First-principles data

Cs4AuHCl2 (P2/m) (+0.5% uniaxial strain along [010]) was studied in r2SCAN (remark: without LO-TO splitting), where its highest optical phonon frequency at Γ equals 417 cm^-1.
Within PBEsol, ScRh3B2 (P6/mmm, no. 191) (remark: without LO-TO splitting) is found to have a highest optical phonon frequency at Γ of 655 cm^-1.
Within PBEsol, Ag5Sn (R32, no. 155) (remark: without LO-TO splitting) is found to have a highest optical phonon frequency at Γ of 165 cm^-1.
Within HSE06, InAl6P6As (R3m, no. 160) (remark: without LO-TO splitting) is found to have a highest optical phonon frequency at Γ of 487 cm^-1.
Within HSE06, Na2CdZnF6 (Fm-3m, no. 225) (remark: without LO-TO splitting) is found to have a highest optical phonon frequency at Γ of 554 cm^-1.
Within HSE06, LaMgAuAg (R3m, no. 160) (remark: without LO-TO splitting) is found to have a highest optical phonon frequency at Γ of 233 cm^-1.
Ag3SbO4 (P-43n, no. 218) (under uniaxial strain of -2% in the [110] direction) was studied in HSE06 (remark: without LO-TO splitting), where its highest optical phonon frequency at Γ equals 719 cm^-1.
MgSmZn (P-62m) was studied in PET-OMat-S (machine-learned potential) (remark: without LO-TO splitting), where its highest optical phonon frequency at Γ equals 235 cm^-1.
Within PBEsol, γ-TaNO ((100)-plane biaxial strain: +1.2%) (remark: without LO-TO splitting) is found to have a highest optical phonon frequency at Γ of 944 cm^-1. Measurements on unstrained TaNO (P21/c) find a highest zone-centre phonon of 835 cm⁻¹ (powder, Raman at ambient conditions).
Sn3GeSi (R3m, no. 160) (+5.4% [1-100]/[0001] shear strain) was studied in MACE-MPA-0 (machine-learned potential) (remark: without LO-TO splitting), where its highest optical phonon frequency at Γ equals 300 cm^-1.
NiAs-type SnCu (P63/mmc) (-2.4% biaxial strain in the (10-10) plane) was studied in r2SCAN (remark: without LO-TO splitting), where its highest optical phonon frequency at Γ equals 259 cm^-1.
GeSn3O8 (C2/m, no. 12) was studied in PBEsol (remark: without LO-TO splitting), where its highest optical phonon frequency at Γ equals 751 cm^-1.
Within HSE03, ZrTiPt (P4/nmm, no. 129) (remark: without LO-TO splitting) is found to have a highest optical phonon frequency at Γ of 299 cm^-1.
Within HSE06, Hf2Mn3Fe (R-3m, no. 166) (remark: doubtful; without LO-TO splitting) is found to have a highest optical phonon frequency at Γ of 338 cm^-1.
Within HSE06, Pb2Nb2O7 (Cmc21, no. 36) (remark: without LO-TO splitting) is found to have a highest optical phonon frequency at Γ of 878 cm^-1.
InGaAsSb (Pmm2) (-1.5% uniaxial strain along [100]) was studied in MACE-MPA-0+D3(BJ) (machine-learned potential) (remark: without LO-TO splitting), where its highest optical phonon frequency at Γ equals 236 cm^-1.